DFT results

arsenic monoselenide (Fm-3m) | PET-OMat-S (machine-learned potential) | V/N: 21.8 A^3/atom; vs measured: AsSe (P21/c): volume 26.61 Å³/atom (diffraction)
Hf2PS2 (C2/m) | rev-vdW-DF2 | V/N: 20.2 A^3/atom